Computed values

crystal  space group  system  lab value  functional  remark  result
In$_{3}$GaP$_{3}$As  #160  neutral As monovacancy (V$_{As}$), 32 atoms/cell  -  DFT (PBE)  -  calculated electronic gap between occupied and empty levels 0.000 eV
AlSb  F-43m  -  volume = 28.86 Å³/atom (diffraction)  PET-OMat-S (machine-learned potential)  -  volume per atom 30.2 A^3/atom
W2S3Se  Cm  -  -  PBE+D3(BJ)  -  reciprocal of the direction-averaged inverse hole effective mass 0.680 m0
hexagonal-diamond Ge  #194  neutral interstitial Ge (Ge$_{i}$), 48-atom supercell, referenced to the pure elements  -  vdW-DF-cx  doubtful: it includes the strain energy of another functional's geometry  E$_{form}$ 3.33 eV
ScMnNi2P2  Pmc21  (010) surface, 6.9 Å film  -  DFT (r2SCAN)  -  magnetization M 0.51 μ_B/atom
ordered Sn$_{0.375}$Si$_{0.125}$Ge$_{0.5}$  #42  -  -  DFT (PBE)  -  volume per atom 27.9 A^3/atom
AlGa$_{3}$SbAs$_{3}$  #160  -  -  MACE-MPA-0+D3(BJ) (machine-learned potential)  -  G$_{H}$ 30.56 GPa; VRH-averaged elastic modulus E 79.55 GPa; highest zone-center phonon frequency of the computed cell 331.7 cm^-1; mixing energy relative to Al$_{4}$SbAs$_{3}$ and Ga$_{4}$SbAs$_{3}$ in the P$\bar{4}$3m structure -2.156 meV per atom; ν$_{H}$ 0.301; calculated Vickers hardness (empirical relation) 4.615 GPa
SnGeO4  P-3m1  -  -  HSEsol  -  calculated width of the largest electronic gap close to E$_{F}$ 3.054 eV; calculated electronic gap between occupied and empty levels 3.054 eV